Calculated properties

Compound	Symmetry	Theory	Result	measured
KNaGeAs<sub>2</sub>	#46	PET-OMat-S (machine-learned potential)	average volume per atom 29.3 Å³/atom	-
HfWO<sub>4</sub>	#123	PBEsol	heat of formation -2.54 eV/atom	-
cubic perovskite YAlO<sub>3</sub>	-	PBE	average volume per atom 10.2 Å³/atom	YAlO3 (P63/mmc): volume = 12.34 Å³/atom (diffraction)
W2S3Se	P3m1	PBE+rVV10L	heat of formation -0.80 eV/atom	-